First-principles data

DFT (r2SCAN) predicts that Sn3Be8WSi4P16 in I-4 has an atomic volume of 18.1 Å^3/atom. DFT (r2SCAN) predicts that V7Si in I4/mmm has an atomic volume of 13.1 Å^3/atom. r²SCAN+rVV10 predicts that TlAu2Sc2 in P4/mbm has an atomic volume of 20.2 Å^3/atom. hybrid DFT (HSE06) predicts that AgZn2O4B in P21/c has an atomic volume of 14.1 Å^3/atom. As measured, TiSe (P63/mmc) has a volume of 17.06 Å³/atom (diffraction). DFT (PBEsol) gives TiSe (titanium monoselenide) in P63/mmc an atomic volume of 16.5 Å^3/atom. DFT (r2SCAN) predicts that La4MgTi3O12 in P-1 has an atomic volume of 12.3 Å^3/atom. DFT (r2SCAN) gives PdTiZr in P4/nmm an atomic volume of 18.0 Å^3/atom. DFT (r2SCAN) gives Cu4Sc3Ge4 in Immm an atomic volume of 15.7 Å^3/atom.